Computed values

Task: estimate the PBE result for rock-salt sodium chloride in Fm3̄m.
Answer: volume 23.2 Å³ per atom
When it is measured, the volume is 22.43 Å³/atom (298 K, diffraction).

Q: What does PET-MAD-S 1.6 (machine-learned potential) give for HfTiIr2Si4 in Pm (-1% uniaxial strain along [010])?
A: The volume is 14.8 Å³ per atom.